crystal, symmetry, functional, remark, result, experimental value
Sr₂CrO₄Cl, "Pbcm, #57", r²SCAN+U, the magnetic order is undecided, total magnetic moment per atom 0.1 Bohr magnetons per atom, -
Cs2BeCo2Se4, P42/nnm, r²SCAN, -, V/N 27 Å3/atom, -
TlAgCdSe₂, "Pnma, #62", r²SCAN+rVV10, -, computed energy gap 1.1 eV, -
LiAuCl₂, "P6₃/mmc, #194", HSE06, -, computed energy gap 4.0 eV, -
ordered Cs₀.₅Rb₀.₅SnBr₃, "Fm-3m, #225", HSEsol, -, total magnetic moment per atom 0.0 Bohr magnetons per atom, -
Fe3Al2B3O12, Ia-3d, r²SCAN+U, -, computed lowest direct bandgap 2.30 eV, -
Li₂MgSnS₄, "I-4, #82", r²SCAN, -, ρ 2.66 g/cc; energy above the convex hull of competing phases -10 meV/atom; cohesion energy 3.71 eV/atom, -
BaNi₂Si₂, "Cmcm, #63", r²SCAN+rVV10, -, V/N 19 Å3/atom, volume 19.70 Å³/atom (diffraction)